compound & space group & case & expt. & functional & remark & ionization energy [eV] \\
\hline
Al$_2$PAs (11$\bar{2}$0) surface & P3m1 & 6.0 Å film & - & HSE06@PBE & - & 6.0 \\
zinc-blende boron monophosphide (110) surface & F$\bar{4}$3m & 11.2 Å film & - & DFT-PBEsol & - & 5.5 \\
zinc-blende magnesium monoxide (110) surface & - & 8.2 Å film & MgO (Fm-3m): ionisation energy = 9.1 eV (UPS) & HSE06@PBE & - & 6.8 \\
aurous iodide & P4$_2$/ncm & 2D sheet, 1 layer & - & HSEsol & - & 5.6 \\
GeSnO$_4$ (001) surface & P2$_1$/c & 10.3 Å film & - & DFT-r2SCAN & - & 7.6 \\
Zr$_2$Se$_3$S & Cm & 2D sheet, 1 layer & - & revTPSS & - & 5.8 \\
In2AsSb & P3m1 & (11-20) surface, 9.0 Å film & - & revPBE+D3(BJ) & - & 4.8 \\
alpha-quartz BeF2 & P3121 & (0001) surface, 12.2 Å film & - & PBE0@PBE & - & 11.9 \\
Al2O3 & - & (100) film, about 12 Å thick & - & HSE06@PBE & - & 8.3 \\
SnSi$_3$ (100) surface & Pmma & 8.0 Å film, hydrogen-capped & - & DFT (LDA) & - & 4.5 \\
stannic selenide (110) surface & I$\bar{4}$2d & 22.3 Å film & - & HSE06@PBE & - & 6.8 \\
lead dichloride & - & point defect Te$_{\mathrm{Cl}}$ in a sheet, 12.5% Te & - & DFT-HSE06 & doubtful & 6.9 \\
Sc$_4$AlN$_5$ (010) surface & Immm & 6.7 Å film & - & HSE03 & - & 4.1 \\
Sn2S3Se & Cm & sheet, 2 layers & - & DFT-HSE06 & - & 6.8 \\
hexagonal Na3Sb & P63/mmc & (10-11) surface, 8.3 Å film & Na3Sb (P63/mmc): ionisation energy = 3.1 eV (film, effective photoemission threshold of photocathode) & revPBE & - & 2.7 \\
B1 silver monochloride (001) surface & - & 11.2 Å film & AgCl (Fm-3m): ionisation energy = 6 eV (photoemission threshold) & DFT-PBE & - & 5.6 \\
indium monophosphide & - & (110) thin film, about 10 Å thick, with N for the outermost P & - & HSE06@PBE & - & 5.2 \\
tantalum(V) oxide (010) surface & Pmmn & 13.0 Å film & - & DFT-PBE & - & 5.3 \\
tin(IV) oxide & - & (001) thin film, about 8 Å thick, with Se for the outermost O & - & SCAN & - & 6.2 \\
MgGeN2 & P3m1 & (11-20) surface, 6.4 Å film & - & DFT-HSE06 & - & 5.9 \\
Sb2Se3 & - & sheet & - & PBE+D3(BJ) & - & 5.4 \\
CsHClF (010) surface & Ima2 & 6.9 Å film & - & DFT-HSE06 & - & 7.8 \\
SnSiGe2 & R3m & (11-20) surface, 6.2 Å film, hydrogen-capped & - & DFT-r2SCAN & - & 4.8 \\
demicheleite-(I) (BiSI) & Pnma & (010) surface, 8.3 Å film & BiSI (Pnma): ionisation energy = 6.1 eV (approximate, BiOI contamination on sample surface) & PBE+D3 & - & 5.7 \\
HfSnO4 & P21/c & (001) surface, 8.1 Å film & - & DFT-PBEsol & - & 6.6 \\
α-quartz SiO2 & P3221 & (0001) surface, 9.1 Å film & SiO2 (amorphous): ionisation energy = 9.4 eV & DFT (LDA) & - & 8.6 \\
GeSiN$_2$O (001) surface & P2$_1$ & 14.4 Å film & - & DFT-HSE06 & - & 7.4 \\
cubic dilithium sulfide (111) surface & - & 13.1 Å film & - & DFT (LDA) & - & 4.8 \\
In$_2$AlP$_3$ (11$\bar{2}$0) surface & P3m1 & 8.1 Å film & - & HSE06@PBE & - & 5.9 \\
Cd2SSe & R-3m & (11-20) surface, 4.0 Å film & - & DFT-PBE & - & 5.4 \\
wurtzite cadmium(II) selenide (10$\bar{1}$0) surface & P6$_3$mc & 18.7 Å film & CdSe (P63mc): ionisation energy = 6.62 eV (photoemission) & HSE06@PBE & - & 6.2 \\
potassium aluminium tetrafluoride & - & (100) thin film, about 7 Å thick (on the ordered crystal's own axes), with Cl for the outermost F & - & PBE+D4 & - & 7.8 \\